First-principles data

revPBE0 predicts that stannite-type Cu₂CdSiTe₄ (under biaxial strain of +1.2% in the (110) plane) has a calculated minimum direct energy gap of 1.864 eV.
r2SCAN+D3(BJ) gives thortveitite-type In2Ge2O7 (space group C2/m) (+1.5% shear strain between [001] and [010]) a calculated minimum direct energy gap of 2.693 eV. In the lab, unstrained In2Ge2O7 (C2/m) shows a band gap of 4.43 eV.
GW (G0W0 from HSE06) predicts that CdSnSi₂O₇ (space group C2, monoclinic) has a calculated minimum direct energy gap of 6.091 eV and a median optical transition energy of 14.34 eV.
revPBE0 predicts that alpha-Zn₃P₂ (under biaxial strain of -1% in the (001) plane) has a calculated minimum direct energy gap of 1.831 eV. Experiment gives unstrained Zn3P2 (P42/nmc) a band gap of 1.5 eV (300 K, direct).
DD-RSH-CAM predicts that C₆N₄ (space group P2₁/c, monoclinic) has a calculated minimum direct energy gap of 4.756 eV.
QSGW predicts that ordered In₀.₅Al₀.₅Sb₀.₅As₀.₅ (space group P3m1, trigonal) has a calculated minimum direct energy gap of 0.937 eV.
TASK predicts that MgAl2GeO6 (space group P-3m1) (-2.4% biaxial strain in the (0001) plane) has a calculated minimum direct energy gap of 1.989 eV.
DD-RSH-CAM predicts that Ruddlesden–Popper K₃Cd₂F₇ has a calculated minimum direct energy gap of 10.73 eV and a median optical transition energy of 21.40 eV.
DFT-HSE06 gives SnSe₂ (tin selenide) (space group R-3m, rhombohedral) a calculated minimum direct energy gap of 1.481 eV. Experimentally, SnSe2 (CdI2 type, P-3m1) has a smallest direct gap of 1.62 eV (single crystal, 300 K, forbidden direct transitions, optical absorption edge).
DFT-HSE06 predicts that ordered AgTlS₁.₅Te₀.₂₅Se₀.₂₅ (space group P1, triclinic) ([001] axis strained by +3.6%, remaining dimensions unchanged) has a calculated minimum direct energy gap of 0.247 eV.
DFT-r2SCAN gives titanite-type CaGe₂O₅ (space group C2/c, monoclinic) (under biaxial strain of -1.2% in the (100) plane) a calculated minimum direct energy gap of 3.632 eV.
DFT-HSE06 predicts that orthorhombic BaSi₂ (under biaxial strain of +3.6% in the (100) plane) has a calculated minimum direct energy gap of 1.377 eV. In the lab, BaSi2 (Pnma) shows a smallest direct gap of 1.39 eV (film, 500 nm, 295 K, direct absorption edge from photocurrent spectrum).
DFT-HSE06 gives ordered In₀.₄Ga₀.₆As (space group Imm2, orthorhombic) a calculated minimum direct energy gap of 0.750 eV. When In0.4Ga0.6As (alloy, F-43m) is measured, the band gap is 0.9 eV (polycrystal, direct, n-type, extrapolated to 0 K, optical absorption).
DD-RSH-CAM gives LiNbO3-type MgTiO₃ (+2.25% [1-100] uniaxial strain) a calculated minimum direct energy gap of 6.809 eV. Experiment gives unstrained MgTiO3 (geikielite, R-3) a band gap of 3.7 eV.
r2SCANh predicts that BaLaCuS2Se (space group Cmcm) (+3% biaxial strain in the (100) plane) has a calculated minimum direct energy gap of 2.078 eV.
HSE06+D3(BJ) gives C₅H₄N₂O₃Se₂ (space group P-1, triclinic) a calculated minimum direct energy gap of 3.308 eV.